DFT results

According to DFT-LDA, C3Ge2Si4Sn (space group Cm) has a cell length a of 5.975 Å, a lattice parameter b of 3.449 Å and a cell parameter along the c axis of 14.63 Å.

At the PET-OMat-S+D3(BJ) (machine-learned potential) level, a sheet of Tl2O (space group R-3m) (2 layers) shows a cleavage energy Ecl of 0.40 J m⁻².

At the DFT (PBEsol) level, a (010) slab of O5Ta2 (space group Pmmn) (19.5 Å thick film) shows an E_surf of 0.77 J m⁻².

According to PET-OMat-S (machine-learned potential), ordered Ta0.75Nb0.25C (space group Pm-3m) has an incompressibility of 311 GPa.

At the DFT (PBEsol) level, AgInNi (space group I4mm) shows a formation energy from the elements of 0.01 eV atom⁻¹.

At the DFT-LDA level, a (0001) slab of trigonal Te (space group P3121) (8.0 Å thick film) shows an E_surf of 0.82 J m⁻².

According to DFT (PBEsol), the Pd(Co) defect in B3CoMo3 (space group Cmcm) (1 in every 6 substituted) has a substitution energy E_sub of 1.34 eV.

According to PET-OMAD-S+D3(BJ) (machine-learned potential), a sheet of BiSbSTe2 (space group R3m) (3 layers) has a cleavage energy Ecl of 0.92 J m⁻².

At the DFT (PBE) level, a sheet of ordered HfTe1.5Se0.5 shows a mean NN distance of 2.789 Å, a geometric thickness (center to center of the outermost atoms) of 3.610 Å, a cell length a of 3.921 Å, a lattice parameter b of 6.788 Å, an avg. distance from Se to its 3 NNs of 2.680 Å and an avg. distance from Te to its 3 NNs of 2.901 Å.

Measurements on O2Si (P6422) find a volume of 13.23 Å³/atom (diffraction). At the SevenNet-l3i5+D3(BJ) (machine-learned potential) level, beta-quartz O2Si shows an average volume per atom of 13.8 Å^3/atom.

At the DFT (r2SCAN) level, CrCsF6KRb (space group F-43m) shows a cell length a of 8.904 Å.

At the HSE06@PBE level, a sheet of ordered MoS1.5Se0.5 (space group Cm) (4 layers thick) shows a calculated minimum vertical band gap of 1.074 eV.